First-principles data

- rhombohedral TlCuRh2Se4 in R3m: r2SCAN+rVV10 ΔE_f -0.41 eV atom⁻¹
- monoclinic SrCaH3(BH4) in P21/c: r²SCAN ΔE_f -0.53 eV atom⁻¹
- (102) tetragonal YCuAs2 surface in P4/nmm: learned potential, on a structure that it relaxed and DFT didn't MLIP adsorption energy of H (MLIP-relaxed structure, no DFT relaxation) -0.19 eV, CH3 adsorption energy E_ads by machine-learned force field (MLFF-optimised geometry, not re-optimised with DFT) 0.39 eV, MLIP-predicted ΔE_H* − ΔE_CH3* on a structure relaxed with the MLIP only -0.57 eV
- tetragonal TaVO5 in P4/nmm: PBEsol volume 13.1 A^3/atom; vs experiment: TaVO5 (Pnma): volume = 16.19 Å³/atom (diffraction)